Calculated properties

Q: What does HSE06 hybrid DFT give for Mg2C3 [Pnnm]?
A: The magnetic moment is 0.0 μ_B/atom.

Task: estimate the r2SCAN+U result for K2CoO2 [P21/c].
Answer: site magnetic moment (max.) 2.29 μ_B, magnetization 0.00 T and min(E_non-FM) − E_FM -53 meV per magnetic atom

Q: What does r2SCAN+rVV10 give for the (01-1) surface of CuSi8As8S7 [P1]?
A: The surface energy γ is 0.2 J m⁻².

Q: What does HSE06, as a correction to r2SCAN+rVV10 give for a (0001) slab of ecandrewsite (zinc metatitanate)?
A: The ionization potential from the HSE06 hybrid functional is 7.40 eV and the electron affinity χ of the lowest-energy surface calculated with HSE06 is 2.65 eV.

Q: What does r2SCAN meta-GGA give for monoclinic Sb₄Tc₃ [C2/m]?
A: The magnetic moment is 0.0 μ_B/atom.

Q: What does r2SCAN meta-GGA give for cubic GaPt [P2₁3]?
A: The ΔH_f is -0.7 eV atom⁻¹.
As measured, it has a formation enthalpy of -114.6 kJ/mol (298 K, direct synthesis calorimetry).

Task: estimate the DD-r2SCANH with spin-orbit coupling result for TlAgS [Pnma].
Answer: calculated E_g 1.3 eV

Q: What does r2SCAN meta-GGA give for a (112) slab of tetragonal Ga₅PtTm [P4/mmm]?
A: The surface energy γ is 0.9 J m⁻².

Task: estimate the an optimally tuned hybrid (PBE-based, with a spin-orbit correction) result for orthorhombic O₅TiY₂ [Pnma].
Answer: calculated optimally tuned hybrid-functional separation between the lowest direct gap and the fundamental gap 0.13 eV

Task: estimate the r2SCAN+rVV10 result for a (112̄6) slab of rhombohedral Cd₄HgTe₅ [R3m] (remark: perhaps lowered by a distortion).
Answer: surface energy γ 0.5 J m⁻²

Task: estimate the r2SCAN meta-GGA result for Sr4Sn11TcO16 [Pm].
Answer: D_calc 5.63 g/cm³ and cohesion energy 4.70 eV atom⁻¹

Task: estimate the r2SCAN meta-GGA result for monoclinic MgO₈Zn₇ [Cm].
Answer: D_calc 5.36 g/cm³, decomposition energy (negative if stable) 12 meV per atom and cohesion energy 3.96 eV atom⁻¹

Task: estimate the r2SCAN+rVV10 result for stibnite (Sb2S3) [Pnma].
Answer: magnetic moment 0.0 μ_B/atom

Task: estimate the HSE06 hybrid DFT result for monoclinic MgO₆PdSm₂ [P2₁/c] (remark: 4f levels left out).
Answer: calculated smallest valence-to-conduction band separation at the same k-point 3.42 eV and bandgap calculated with spin–orbit coupling (SOC) 3.38 eV

Q: What does r2SCAN meta-GGA give for monoclinic Na₂S₃Zr [C2/m]?
A: The shear modulus G is 32 GPa and the Young modulus is 78 GPa.

Q: What does a fit to the RPA's screening (on r2SCAN's bands) give for HgGa4As4S [R3m]?
A: The inverse screening length is 1.20 Å⁻¹.